compound & symmetry & system & method & remark & result & lab value \\
\hline
InCuBa$_3$ & #12 & (110) face, 8.4 Å film & r²SCAN & - & average distance from each atom to its closest neighbor 3.078 Å; geometric slab thickness excluding atomic radii 7.633 Å; shortest interatomic contact 2.435 Å & - \\
CaRuRhAs2 & I-4m2 & - & PET-OMAD-S (machine-learned potential) & doubtful: it relaxed to a cell whose proportions differ from the given one's by over 8%; without LO-TO splitting & maximum zone-center phonon frequency (no LO-TO splitting) 264 1/cm & - \\
ThCr2Si2-type TbFe2Ge2 & - & - & r2SCAN+SOC & - & magnetization M 2.13 Bohr magnetons per atom & saturation moment per atom 1.7 μB (in a saturating field, along c, 2 K, SQUID magnetisation at 70 kOe) \\
AlInS$_3$ & #12 & two-dimensional structure, 2 layers & r2SCAN+D3(BJ)-ATM & - & cleavage energy 0.24 J/m2 & - \\
Fe$_2$BaF$_8$ & #5 & - & mBEEF & - & largest on-site spin moment 4.245 Bohr magnetons & - \\
Ir$_2$Ta & #141 & (001) face, 12.0 Å film & HSE06 & doubtful: it includes the strain energy of another functional's geometry & specific surface energy 3.46 J/m2 & - \\
Ni8PtSi3 & P1 & far pair & PET-OMAD-S (machine-learned potential) & doubtful: the cells may differ in a second way, such as a distortion that only some of them made, so their differences needn't come from the stated change & E$_{int}$ of the pair (< 0 for attraction) -0.057 eV & - \\
PtNbGe & #11 & (010) face, 5.8 Å film & HSE03 & doubtful: it includes the strain energy of another functional's geometry & specific surface energy 2.06 J/m2 & - \\